Calculated properties

inverse Heusler Ti2CoGa by MS2 (remark: doubtful) => magnetic moment 0.5 μB/atom
MnGaGe [P4/nmm] by HSE12s => magnetic moment 1.4 μB/atom [measured: saturation moment per atom 0.5533 μB (4.2 K, saturation magnetization)]
MnIr2Ga [P4/mmm] by BLYP => magnetic moment 1.0 μB/atom
VCo [Pm-3m] by MS-B86bl => magnetic moment 1.0 μB/atom